Calculations on AuAgO (Cmme) (+2.4% [100] uniaxial strain) with PBE+D3(BJ) yield a calculated band gap Eg of 0.50 eV.
Experimentally, unstrained NaNbO3 (Pbcm) has a band gap of 3.48 eV. Calculations on tetragonal sodium niobate (P4/mbm) ((110) plane strained biaxially by -1%) with HSE06@PBE yield a calculated band gap Eg of 3.54 eV.
With HSE, we obtain for ScBiN₂ (C2/m) a calculated band gap Eg of 0.80 eV.
In the lab, unstrained InS (orthorhombic, Pnnm) shows a band gap of 2.11 eV (single crystal, 10 K, optical absorption). With HSE06@PBE, we obtain for indium monosulfide (InS) (I4/mcm) (+1.5% strain along the [001] axis, no transverse cell relaxation) a calculated band gap Eg of 0.86 eV.
Calculations on Zn₄SeTe₃ (P4mm) with LDA yield a calculated band gap Eg of 0.59 eV.
Calculations on Al₆NbTi (Cmmm) (-1.5% strain along the [100] axis, no transverse cell relaxation) with LDA (VWN) yield a calculated band gap Eg of 0.00 eV.
With HSEsol, we obtain for NbScN₂O (Cmmm) (+2% strain along the [010] axis, no transverse cell relaxation) a calculated band gap Eg of 2.19 eV.
With HSE06@PBE, we obtain for Ca3NAs (Pm-3m) a calculated band gap Eg of 1.80 eV.